Calculated properties

According to r2SCAN, PuNa3O4 (space group #69) (+2.4% biaxial strain in the (001) plane) has a largest single-site spin moment (m_max) of 3.443 μ_B.
At the rVV10 level, thiourea (CH4N2S) phase VI (space group Pnma) (at 3 GPa) shows a computed direct band gap of 2.981 eV.
At the PBEsol level, SrLiTeF (space group P4/nmm) shows a compression modulus of 43 GPa.
At the rMS-RPBEl level, CoIrV6 (space group #139) (remark: doubtful: it includes the strain energy of another functional's geometry) shows a formation energy from the elements of -0.28 eV/atom.
At the PET-OMat-S (machine-learned potential) level, CdAgSr2 (space group #11) shows a compression modulus of 24 GPa.
According to SevenNet-0 (machine-learned potential), CuZn3Fe4V4 (space group #107) has a mean atomic volume of 12.7 Å³/atom.
According to SevenNet-0 (machine-learned potential), Bi2AcLi2Hg (space group #164) (remark: without LO-TO splitting) has a top zone-centre optical mode of 222 cm-1.
At the DD-RSH-CAM level, Ca3BaSe4 (space group #65) (on the lattice of BaCa3S4) shows a computed direct band gap of 2.965 eV.
At the r2SCAN level, Ag2ZnSiS4 (space group I-4) (-4.5% biaxial strain in the (001) plane, other dimensions held) shows a computed band gap of 2.50 eV. In experiments on unstrained Ag2ZnSiS4 (Pc), the optical gap is 3.28 eV (at an unstated temperature, by diffuse reflectance spectroscopy).
At the TM level, ZnCoFe (space group #194) (on the lattice of FeCoSi) shows a net magnetic moment μ of 1.17 μB per atom.
At the r2SCAN+D3(BJ) level, In3AlP3As (space group Cm) (-1.2% biaxial strain in the (010) plane) shows a computed band gap of 1.44 eV.
At the BEEF-vdW level, PbNa2I4 (space group #74) shows an electron band mass of 0.22 mₑ.